DFT results

Calculations on tetragonal CdSiN₂ in I4̄2d, #122 with HSE06 hybrid DFT yield a unit-cell edge length a of 4.795 Å, a cell length c of 8.178 Å, a ρ of 5.954 g cm⁻³, a ⟨d_NN⟩ of 1.879 Å, a smallest first-neighbour distance of cadmium of 2.278 Å and a longest Cd–neighbour distance in the first coordination sphere of 2.278 Å.
Calculations on TaFe4Zn in F-43m with r2SCAN meta-GGA yield a unit-cell edge length a of 6.734 Å, a ρ of 10.22 g cm⁻³ and a ⟨d_NN⟩ of 2.510 Å.
Calculations on monoclinic Ta₃Zr₂Fe₂ in C2/m, #12 with r2SCAN meta-GGA yield a unit-cell edge length a of 10.56 Å, a lattice parameter b of 3.131 Å, a cell length c of 7.843 Å, a ρ of 11.41 g cm⁻³, a ⟨d_NN⟩ of 2.492 Å and a conventional unit-cell parameter β of 110.0 deg.
Calculations on orthorhombic Rb₂Ag₃CrO₄ in Ibam, #72 with PBE+U yield a unit-cell edge length a of 5.784 Å, a lattice parameter b of 11.51 Å and a cell length c of 12.42 Å.
Calculations on hexagonal Cs₄K₂SbP in P6̄m2, #187 (+1% uniaxial strain along [0001]) with HSE06 hybrid DFT yield a unit-cell edge length a of 6.063 Å, a cell length c of 11.88 Å, a ρ of 3.349 g cm⁻³, a ⟨d_NN⟩ of 3.664 Å, a smallest first-neighbour distance of cesium of 3.768 Å and a longest Cs–neighbour distance in the first coordination sphere of 4.099 Å.
Calculations on TaAs2 in C2/m with r2SCAN meta-GGA yield a unit-cell edge length a of 9.371 Å, a lattice parameter b of 3.418 Å, a cell length c of 7.804 Å, a ρ of 10.13 g cm⁻³, a ⟨d_NN⟩ of 2.603 Å and a conventional unit-cell parameter β of 119.8 deg. In experiments on it, a = 9.343, b = 3.386, c = 7.762 Å (monoclinic C2/m, X-ray powder diffraction, on the paper's own axes) and the density is 10.34 g/cm³ (NbAs2 type, X-ray density, X-ray diffraction).
With r2SCAN meta-GGA, we obtain for Pt3Cu4 in R3m a unit-cell edge length a of 2.693 Å, a cell length c of 44.76 Å, a ρ of 14.88 g cm⁻³, a ⟨d_NN⟩ of 2.579 Å, a smallest first-neighbour distance of platinum of 2.631 Å and a longest Pt–neighbour distance in the first coordination sphere of 2.907 Å.
Calculations on trigonal NbWCN in P3m1, #156 (at 9 GPa) with r2SCAN meta-GGA yield a unit-cell edge length a of 3.023 Å, a cell length c of 10.65 Å, a ρ of 11.93 g cm⁻³, a ⟨d_NN⟩ of 2.158 Å, a smallest first-neighbour distance of carbon of 2.082 Å and a longest C–neighbour distance in the first coordination sphere of 2.283 Å.
Calculations on Hf4Ni4BiSb3 in Fmm2 with r2SCAN+D3(BJ) yield a unit-cell edge length a of 6.369 Å, a lattice parameter b of 8.012 Å, a cell length c of 19.55 Å, a ρ of 10.14 g cm⁻³ and a ⟨d_NN⟩ of 2.566 Å.
With DFT (PBEsol), we obtain for orthorhombic Fe₅Co₅PtNi in Imm2, #44 (-0.5% biaxial strain in the (001) plane) a unit-cell edge length a of 3.890 Å, a lattice parameter b of 3.893 Å, a cell length c of 17.90 Å, a ρ of 10.14 g cm⁻³, a ⟨d_NN⟩ of 2.414 Å and a smallest first-neighbour distance of platinum of 2.549 Å.
With r2SCAN meta-GGA, we obtain for PtAg in R-3m (at 5 GPa) a unit-cell edge length a of 2.776 Å, a cell length c of 28.13 Å, a ρ of 16.08 g cm⁻³, a ⟨d_NN⟩ of 2.776 Å, a smallest first-neighbour distance of platinum of 2.776 Å and a longest Pt–neighbour distance in the first coordination sphere of 2.833 Å.
With r2SCAN meta-GGA, we obtain for monoclinic CaRu₂S₅O in Cm, #8 (-2% uniaxial strain along [100]) a unit-cell edge length a of 6.185 Å, a lattice parameter b of 10.73 Å, a cell length c of 4.499 Å, a ρ of 4.657 g cm⁻³, a ⟨d_NN⟩ of 2.152 Å and a smallest first-neighbour distance of calcium of 2.216 Å.
With r2SCAN+D3(BJ), we obtain for hexagonal TaMo₃Se₈ in P6̄m2, #187 (+0.8% biaxial strain in the (0001) plane) a unit-cell edge length a of 3.369 Å, a cell length c of 25.82 Å, a ρ of 7.202 g cm⁻³, a ⟨d_NN⟩ of 2.549 Å, a smallest first-neighbour distance of tantalum of 2.575 Å and a longest Ta–neighbour distance in the first coordination sphere of 2.575 Å.
With r2SCAN meta-GGA, we obtain for HfPdSi in Pnma (+1.5% biaxial strain in the (001) plane) a unit-cell edge length a of 6.662 Å, a lattice parameter b of 3.928 Å, a cell length c of 7.476 Å, a ρ of 10.63 g cm⁻³, a ⟨d_NN⟩ of 2.572 Å and a smallest first-neighbour distance of palladium of 2.482 Å. As measured, HfPdSi (Pnma) has a = 6.57, b = 3.874, c = 7.565 Å (diffraction, on the paper's own axes).
Calculations on monoclinic ScAgV₂O₇ in C2, #5 (-0.8% uniaxial strain along [100]) with HSE06 hybrid DFT yield a unit-cell edge length a of 7.264 Å, a lattice parameter b of 8.685 Å, a cell length c of 4.959 Å, a ρ of 4.005 g cm⁻³, a ⟨d_NN⟩ of 1.788 Å and a smallest first-neighbour distance of silver of 2.356 Å.
With r2SCAN+D3(BJ), we obtain for monoclinic HfTa₂Pt₂S₁₀ in C2/m, #12 a unit-cell edge length a of 13.05 Å, a lattice parameter b of 3.479 Å, a cell length c of 13.26 Å, a ρ of 6.915 g cm⁻³, a ⟨d_NN⟩ of 2.411 Å and a conventional unit-cell parameter β of 93.20 deg.